jamesonite (Pb4FeSb6S14) / PBE+U (remark: it relaxed far from the starting structure) / cell volume per atom 26 Å³/atom; vs expt.: volume = 24.14 Å³/atom (diffraction)
LiNiPO4 (Pnma) / r2SCAN / cell volume per atom 10 Å³/atom; vs expt.: volume = 9.81 Å³/atom (diffraction)
cubic cadmium(II) telluride / SCAN / C33 52.2 GPa / C44 20.4 GPa / C66 20.4 GPa; vs expt.: C44 = 19.9 GPa (cubic, single crystal)
MgBr2 (magnesium dibromide) (P-3m1) / revPBE (remark: it relaxed far from the starting structure) / formation energy from the elements -1.5 eV atom⁻¹; vs expt.: formation enthalpy = -123.7 kcal/mol (CdI2 type, 298 K)
δ-tantalum(III) nitride (Fm-3m) / rVV10 / a 4.456 Å; vs expt.: a = 4.344 Å (NaCl type)
matlockite-type bismuth(III) oxyiodide / PBE+D3 / formation energy from the elements -1.0 eV atom⁻¹
Sc3CrO6 (R-3) / r²SCAN+D4 (remark: the highest polar mode's) / long-wavelength transverse optical (TO) phonon frequency 639 cm^-1
monoclinic europium orthophosphate / PBE / incompressibility 93 GPa; vs expt.: bulk modulus = 127 GPa (polycrystal)